LiBO2 (I-42d) | derived from r2SCAN and from diffusion Monte Carlo on cohesion (with LDA's fixed nodes) | volumetric cohesive energy E_coh/V calculated with diffusion QMC: 0.831 eV/Å³
intermetallic ZrMoMn (Imma), spin polarisation off | DFT (r2SCAN) | formation energy: 0.04 eV per atom
In7Si2 (indium silicide) (Cmce) | DFT (r2SCAN) | average volume per atom: 25.4 A^3/atom
HfGe2N4 (Pbam) | DFT (r2SCAN) | formation energy: -0.68 eV per atom
ScSiO2(BO3) (P-1), no spin | DFT (r2SCAN) | formation energy: -3.14 eV per atom
LaBiO2 (P21/m) | r2SCAN+rVV10 | net magnetization: 0.00 Bohr magnetons per atom
InVO3 (indium vanadium oxide) (P63mc) | r2SCAN+U | theoretical smallest direct gap: 0.32 eV
MgHg7Te8 (magnesium mercury telluride) (F-43m) | r2SCAN+rVV10 | average volume per atom: 34.6 A^3/atom
Co2RuBe3 (C2/m), (10-1) surface | DFT (r2SCAN) | work function φ: 4.38 eV
Mo9Si (C2/m) | DFT (r2SCAN) | formation energy: -0.04 eV per atom
Y2Si5 (yttrium silicide) (P-1) | DFT (r2SCAN) | net magnetization: 0.00 Bohr magnetons per atom
MgHgNi2O4 (magnesium mercury nickel oxide) (P-3m1), start: HSE06 | DFT (HSE06) | bandgap of the HSE06 calculation used as input to G0W0: 1.74 eV
K3OsTa2O6(BO3)2 (Ima2) | DFT (r2SCAN) | ρ: 5.70 g/cc | energy relative to the most stable decomposition products: 20 meV per atom | energy of cohesion: 6.13 eV per atom
YPO4 (yttrium phosphate) (P-4m2) | DD-r2SCANH with spin-orbit coupling | theoretical E_gap: 8.29 eV [expt.: YPO4 (I41/amd): band gap = 8.1 eV]
HgMn2Te2 (mercury manganese telluride) (I4/mmm) | r2SCAN+rVV10 | largest local moment: 4.18 μ_B | magnetisation μ_0M: 0.00 T | energy of the lowest non-ferromagnetic order relative to the ferromagnetic state: -338 meV per magnetic atom
TiFeSb4 (P4/nbm) | DFT (r2SCAN) | ρ: 7.65 g/cc | energy relative to the most stable decomposition products: 153 meV per atom | energy of cohesion: 3.31 eV per atom
WCo6Ge (Fm-3m) | DFT (r2SCAN) | ρ: 11.14 g/cc | energy relative to the most stable decomposition products: 206 meV per atom | energy of cohesion: 4.85 eV per atom | electronic density of states at the Fermi level N(E_F): 0.95 per eV per atom
Ca2GeSiO6 (P21/c) | DFT (r2SCAN) | average volume per atom: 9.7 A^3/atom
InIrO (indium iridium oxide) (P-1) | DFT (r2SCAN) | formation energy: -1.00 eV per atom
α-NiS (P63/mmc) | r2SCAN+rVV10 | net magnetization: 0.00 Bohr magnetons per atom
K4Ti5C10N20 (C2/m), double counting: fixed, bands: pbesol, kelvin: 600 | PBEsol+DMFT at 600 K with a fixed double counting, paramagnetic | DMFT spectral gap in the paramagnetic state: 0.0 eV | m*/m_DFT from DMFT: 2.07 | linear specific-heat coefficient γ (DMFT, per f.u.): 66.8 mJ/(mol K²) | maximum persistent local moment μ_loc (one Cartesian component, paramagnetic DMFT): 0.53 μ_B | maximum instantaneous local moment along a single axis (DMFT): 1.44 μ_B
intermetallic Co7Pd (Fm-3m) | DFT (r2SCAN) | formation energy: 0.06 eV per atom
Pt2IrO6 (platinum iridium oxide) (Pbcn) | DFT (r2SCAN) | net magnetization: 0.00 Bohr magnetons per atom
alpha-B (R-3m) | DFT (r2SCAN) | ρ: 2.48 g/cc | energy relative to the most stable decomposition products: 0 meV per atom | energy of cohesion: 6.19 eV per atom [expt.: B (phase not stated): cohesive energy = 565 kJ/mol (sublimation enthalpy); B (β-rhombohedral, R-3m): density = 2340 kg/m³, or 2.34 g/cm³]
ZnAlN (P3m1) | DFT (r2SCAN) | formation energy: -1.02 eV per atom
SrCu2S2 (strontium copper sulfide) (I41/amd) | hybrid DFT (HSE06) | theoretical smallest direct gap: 3.07 eV
RuO3 (ruthenium trioxide) (P-1) | r2SCAN+rVV10 | ρ: 5.27 g/cc | energy relative to the most stable decomposition products: 257 meV per atom | energy of cohesion: 4.50 eV per atom
ZnSc2S4 (zinc scandium sulfide) (Imma) | DFT (r2SCAN) | theoretical E_gap: 0.74 eV [expt.: ZnSc2S4 (Fd-3m): band gap = 2.07 eV (powder, diffuse reflectance)]
Ga3O4 (gallium oxide) (R-3m) | DFT (r2SCAN) | net magnetization: 0.00 Bohr magnetons per atom
MnRuO7S (P-1) | r2SCAN+U+rVV10 (remark: the magnetic order is undecided) | largest local moment: 3.25 μ_B | magnetisation μ_0M: 0.22 T | magnitude of the spin polarization at the Fermi level: 39 % | energy of the lowest non-ferromagnetic order relative to the ferromagnetic state: -38 meV per magnetic atom
BiNbSb2Te6 (P-1) | r2SCAN+rVV10 | theoretical E_gap: 0.00 eV
ReK2Cl2F4 (P-1) | r2SCAN+rVV10 | net magnetization: 0.00 Bohr magnetons per atom